First-principles data

AgCrSeTe (R3m) (+1.5% biaxial strain in the (0001) plane) was studied in GGA-PBEsol, where its a-axis lattice constant equals 4.368 Å, its lattice parameter c equals 19.14 Å, its density equals 5.774 g/cm3, its mean distance to the closest neighbouring atom equals 2.457 Å, its shortest Te–X distance (X in the first shell) equals 2.644 Å and its maximum first-shell bond length around tellurium equals 2.798 Å. tetragonal BaYLi₂O₅ (P4/mmm, No. 123) was studied in MACE-MPA-0 (machine-learned potential) (remark: doubtful: it relaxed to a cell whose proportions differ from the given one's by over 8%), where its formation enthalpy equals -2.12 eV/atom. As measured, Mo2Se3Te (alloy, P63/mmc) has an optical gap of 1.42 eV (1 layer, photoluminescence peak). Within HSE, trigonal Mo₂Se₃Te (P3m1, No. 156) (uniaxial ε_[112̄0] = +2.4%, ε⊥ = 0) is found to have a calculated smallest direct gap of 1.375 eV. hexagonal Ti₃Mo₃SiGe₂ (P6̄2m, No. 189) was studied in PET-OMat-S (machine-learned potential) (remark: without LO-TO splitting), where its ω_max(Γ) equals 441 1/cm. Experiment gives unstrained HgTe (F-43m) a volume of 33.50 Å³/atom (diffraction). wurtzite HgTe (P63mc) (+0.75% biaxial strain in the (11-20) plane) was studied in PET-MAD-S 1.6+D3(BJ) (machine-learned potential), where its atomic volume equals 35.2 Å³/atom. rhombohedral Al₂SbP (R3̄m, No. 166) was studied in PBE+D3(BJ), where its electronic density of states near the Fermi level (within about 0.2 eV) equals 0.368 states/eV per atom and its average electron speed at the Fermi level equals 8.812 10⁵ m/s. Within PBEsol+U, rhombohedral ZnInAlO₄ (R3m, No. 160) (remark: without LO-TO splitting) is found to have an ω_max(Γ) of 677 1/cm. trigonal AgHgFeF₆ (P3̄1c, No. 163) was studied in PBE+U, where its magnetic moment per atom equals 0.00 μB per atom. Within PET-MAD-S 1.6 (machine-learned potential), orthorhombic PdAuSn₈ (C222, No. 21) is found to have an incompressibility of 54 GPa. In experiments on Pt3Ga (Pm-3m), a = 3.892 Å (γ', AuCu3 type). Within DFT-LDA, L12 Pt₃Ga is found to have a density of 18.75 g/cm3, a mean distance to the closest neighbouring atom of 2.737 Å, an a-axis lattice constant of 3.871 Å and a mean distance between the gallium site and the 12 closest atoms of 2.737 Å. Within GGA-PBE, trigonal MgZn₂O₃ (P3m1, No. 156) (P3m1 ordering, 17% unlike pairs) is found to have a configurational energy (P63mc ordering taken as zero) of 2.192 meV atom⁻¹. Within GW (G0W0 from PBEsol), cubic tripotassium bismuthide is found to have a calculated smallest direct gap of 0.759 eV. Within PBE+D3(BJ), trigonal W₃MoS₂Se₆ (P3m1, No. 156) (-1.6% biaxial strain parallel to (0001)) is found to have an a-axis lattice constant of 3.195 Å, a lattice parameter c of 25.37 Å, a density of 8.776 g/cm3, a mean distance to the closest neighbouring atom of 2.483 Å, a shortest Mo–X distance (X in the first shell) of 2.401 Å and a maximum first-shell bond length around molybdenum of 2.520 Å. When Mn3SnC (cubic antiperovskite, Pm-3m) is measured, the ordered moment is 2.4 μB (powder, for Mn, neutron diffraction). Within GGA-PBE, rhombohedral Mn₃SnC (R3̄m, No. 166) is found to have an electronic density of states near the Fermi level (within about 0.4 eV) of 0.795 states/eV per atom and a largest on-site spin moment of 1.538 μB. In the lab, TiRu (Pm-3m) shows a volume of 14.47 Å³/atom (diffraction). B2 TiRu was studied in GGA-PBE, where its atomic volume equals 14.6 Å³/atom. Within r²SCAN, trigonal V₂SSe₃ (P3m1, No. 156) (fixed Nb₂SSe₃ cell) is found to have a magnetic moment per atom of 0.34 μB per atom.